half-Heusler MgAgAs
functional: r2SCAN
volume per atom: 20.7 A^3/atom
experiment: volume 20.25 Å³/atom (diffraction)

Zn₂CoCl₆ in No. 15
functional: HSE06
size of the largest magnetic moment inside any cobalt atomic sphere: 2.62 μ_B

NiFeV₄O₁₂ in No. 5
functional: HSE06
theoretical band gap: 1.77 eV

NbVMn4 in F-43m
functional: r2SCAN
average Bader volume per Nb atom: 15.9 Å³
average Bader volume per V atom: 12.3 Å³
average Bader volume per Mn atom: 13.7 Å³

CsTl₂MnBr₅ in No. 140
functional: r²SCAN+U+rVV10
Mn-site Vzz: -1.79 ×10²¹ V/m²
asymmetry parameter of the electric field gradient at Mn: 0.00
magnitude of CQ(Mn): 14.3 MHz
highest pure quadrupole resonance frequency of manganese: 4.29 MHz

LaPd₄Ge in No. 65
functional: r2SCAN
single-crystal elastic constant C44: 17.5 GPa
single-crystal elastic constant C55: 56.1 GPa
single-crystal elastic constant C66: 32.4 GPa

MnZrSe₃ in No. 11
functional: r²SCAN+rVV10
Mn 3d electron count per atom (filled states): 5.3
DOS-weighted average of E − E_VBM over occupied Mn 3d states: -3.07 eV
Zr 4d electron count per atom (filled states): 2.7
Se 4p electron count per atom (filled states): 4.7
DOS-weighted average of E − E_VBM over occupied Se 4p states: -2.97 eV

Cu₃MgCo₄O₁₂ in No. 204
functional: r²SCAN+U
minimum copper–oxygen bond distance d_min: 1.83 Å
minimum cobalt–oxygen bond distance d_min: 1.88 Å
minimum magnesium–oxygen bond distance d_min: 2.47 Å